Computed values

formula, symmetry, case, measured, functional, result
Ga5AlP3As3, No. 6, -, -, GFN1-xTB (tight binding), volume 23 Å³ per atom
NbWS4, P-6m2, "neutral W interstitial, 24-atom cell", -, PBE+D3(BJ), largest shift of a host atom 0.178 Å
CaI2, Pnnm, "(001) surface, 13.7 Å film", -, MS2, electron affinity 2.1 eV
trigonal selenium, No. 154, "neutral point defect O_i, calculated in a cell of 27 atoms", "undoped Se (hexagonal selenium, P3121): band gap = 1.8 eV (quoted experimental value)", HSE06@PBE, computed widest gap near the Fermi level 0.782 eV; computed gap between filled and empty levels 0.782 eV